Task: estimate the r2SCAN meta-GGA result for BaRh5SnGe2 in Cmcm, #63.
Answer: ΔEf -0.54 eV per atom

Q: What does HSE06, on r2SCAN+rVV10's cells give for Cs5S2Cl in Pna21, #33?
A: The dE_g/dP (HSE06) is 243 meV per GPa and the derivative of the HSE06 energy gap with respect to ln V is -3.00 eV.

Task: estimate the DFT (PBE) result for CrO3 in Ama2.
Answer: crystal density 2.23 g/cc, formation energy with respect to competing phases -67 meV atom⁻¹ and cohesive energy Ec 5.03 eV per atom
Experiment gives CrO3 (orthorhombic, Ama2) a density of 2.81 g/cm³. Experiment gives CrO3 (rhombic, Ama2) a cohesive energy of 4.4911 eV per atom (0 K).

Task: estimate the r2SCAN meta-GGA result for LuCd3 in Cmcm, #63.
Answer: volume 22.4 Å³/atom
Measurements on it find a volume of 22.39 Å³/atom (diffraction).

Q: What does r2SCAN meta-GGA give for TlAuI2 in I41/amd, #141?
A: The crystal density is 7.02 g/cc, the formation energy with respect to competing phases is 107 meV atom⁻¹ and the cohesive energy Ec is 2.31 eV per atom.

Q: What does r2SCAN+rVV10 give for CsNa2P in Fm-3m, #225?
A: The volume is 26.5 Å³/atom.

Task: estimate the HSE06 hybrid DFT result for HgAs2 in Pna21, #33.
Answer: computed Eg 0.99 eV

Q: What does r2SCAN meta-GGA give for KAg3TiTe4 in P-43m?
A: The crystal density is 4.92 g/cc, the formation energy with respect to competing phases is 25 meV atom⁻¹ and the cohesive energy Ec is 3.14 eV per atom.

Q: What does r2SCAN meta-GGA give for KNi2Sb2 in C2/m?
A: The crystal density is 5.59 g/cc, the formation energy with respect to competing phases is 49 meV atom⁻¹, the cohesive energy Ec is 3.33 eV per atom and the total DOS at the Fermi energy is 0.46 per eV per atom.

Task: estimate the r2SCAN+D4 result for BiBr3 in P21/c, #14.
Answer: volume 32.7 Å³/atom
Experiment gives it a volume of 33.01 Å³/atom (diffraction).

Q: What does r2SCAN+U give for LiAsF6 in R-3?
A: The volume is 11.5 Å³/atom.

Q: What does r2SCAN meta-GGA give for K2NaOsO6 in Fmm2?
A: The crystal density is 4.43 g/cc and the cohesive energy Ec is 4.22 eV per atom.

Task: estimate the r2SCAN meta-GGA result for Na2MgC4 in P-4m2, #115.
Answer: net magnetization 0.00 Bohr magnetons per atom

Task: estimate the DFT (PBE) result for Cs5HoTe4 in Pmmn, #59 (remark: 4f moments left out).
Answer: net magnetization 0.00 Bohr magnetons per atom

Q: What does DFT (PBE) give for KBa3CuO4 in I4mm?
A: The ΔEf is -2.00 eV per atom.

Q: What does r2SCAN+rVV10 give for RbNiCl3 in Pm-3m?
A: The largest site-resolved magnetic moment is 1.52 Bohr magnetons, the μ_0M_s is 0.00 T and the FM stabilisation energy against the most favourable competing order is -222 meV per magnetic atom.
When RbNiCl3 (hexagonal, P63/mmc) is measured, the ordered moment is 1.5 μB (for Ni, 4.2 K).

Q: What does r2SCAN meta-GGA give for Y2Mg3Ni2 in Cmmm?
A: The computed Eg is 0.00 eV.

Task: estimate the HSE06 hybrid DFT result for Cs2KAlAs2 in Ibam, #72.
Answer: computed direct gap Eg^dir 1.58 eV

Q: What does r2SCAN meta-GGA give for Ta3Fe2SiC3 in P4/mmm, #123?
A: The computed Eg is 0.00 eV.

Q: What does r2SCAN meta-GGA give for PdGeF6 in R-3, #148?
A: The ΔEf is -2.20 eV per atom.

Q: What does r2SCAN+U give for Fe4O5 in C2/m, #12?
A: The net magnetization is 0.00 Bohr magnetons per atom.

Q: What does DFT (PBE) give for ZrRe2Si2 in I4/mmm, #139?
A: The net magnetization is 0.00 Bohr magnetons per atom.

Q: What does r2SCAN+rVV10 give for CdPoO3 in P213, #198?
A: The volume is 15.2 Å³/atom.

Q: What does G0W0 with the Bethe-Salpeter equation (from r2SCAN) give for Na7NbSiSe8 in P1?
A: The computed optical band gap (G0W0-BSE) is 2.47 eV, the lowest direct exciton energy (G0W0+BSE) is 2.49 eV and the computed exciton binding energy included in the optical gap is 0.82 eV.